Computed values

Task: estimate the PET-OMat-S (machine-learned potential) result for tetragonal WSi2 (-2.25% biaxial strain in the (100) plane, other dimensions held) (remark: without LO-TO splitting).
Answer: highest optical phonon frequency at Γ 473 1/cm
When WSi2 (I4/mmm) is measured, the highest zone-centre phonon is 450 cm⁻¹ (film, Raman scattering).

Q: What does r2SCAN give for HfMoN2 (P-6m2)?
A: The DOS near E_F (about ±0.2 eV) is 0.394 states/eV per atom and the average Fermi velocity is 4.520 10⁵ m/s.